Computed values

## In2MnZnF6 (Fm-3m)
MACE-MPA-0 (machine-learned potential) results
longitudinal sound speed in the polycrystalline material: 4.587 km s⁻¹
S-wave velocity of the polycrystalline material: 2.360 km s⁻¹
Debye temperature from elastic constants: 315.1 K

## Cr6AlP (Pm-3)
SevenNet-l3i5 (machine-learned potential) results
longitudinal sound speed in the polycrystalline material: 7.434 km s⁻¹
S-wave velocity of the polycrystalline material: 3.246 km s⁻¹
Debye temperature from elastic constants: 482.6 K

## Fe3CuO (Pm-3m)
PET-OMat-S (machine-learned potential) results
longitudinal sound speed in the polycrystalline material: 4.417 km s⁻¹
S-wave velocity of the polycrystalline material: 1.914 km s⁻¹
Debye temperature from elastic constants: 266.5 K

## TiNiPb (F-43m), on the lattice of TiPtPb
PET-OMat-S+D3(BJ) (machine-learned potential) results
longitudinal sound speed in the polycrystalline material: 3.651 km s⁻¹
S-wave velocity of the polycrystalline material: 2.174 km s⁻¹
Debye temperature from elastic constants: 261.9 K

## Cr2Ni2AgAu3 (Fmmm), in the Cr2Pd2AgAu3 lattice
r2SCAN results
longitudinal sound speed in the polycrystalline material: 3.393 km s⁻¹
S-wave velocity of the polycrystalline material: 1.687 km s⁻¹
Debye temperature from elastic constants: 222.9 K

## ZrCo7 (Fm-3m)
PET-OMat-S (machine-learned potential) results
longitudinal sound speed in the polycrystalline material: 5.300 km s⁻¹
S-wave velocity of the polycrystalline material: 2.682 km s⁻¹
Debye temperature from elastic constants: 390.6 K

## barium stannate (Pm-3m), under an applied pressure of 12 GPa
rigid-ion Morse (force field) results
longitudinal sound speed in the polycrystalline material: 6.819 km s⁻¹
S-wave velocity of the polycrystalline material: 3.802 km s⁻¹
Debye temperature from elastic constants: 534.1 K
experiment: BaSnO3 (Pm-3m) at ambient pressure: Debye temperature = 522 K (polycrystal, 95% dense, from elastic constants, ultrasonic pulse-echo sound speeds); BaSnO3 (cubic, Pm-3m) at ambient pressure: longitudinal speed of sound = 6373 m/s (ceramic, about 95% dense, ultrasonic pulse-echo), transverse speed of sound = 3814 m/s (ceramic, ultrasonic pulse-echo)

## MgMnIrPt (F-43m)
MACE-MPA-0 (machine-learned potential) results
remark: not the ground state
longitudinal sound speed in the polycrystalline material: 4.208 km s⁻¹
S-wave velocity of the polycrystalline material: 1.898 km s⁻¹
Debye temperature from elastic constants: 259.4 K